Simulation summary

CuAu-ordered CuGaS2 (space group P-4m2) by rVV10 => volume 19.5 Å3/atom [lab value: CuGaS2 (I-42d): volume = 18.72 Å³/atom (diffraction)]
WC-type ruthenium monoboride by PBEsol => Debye temperature ΘD from the average sound velocity 701.7 K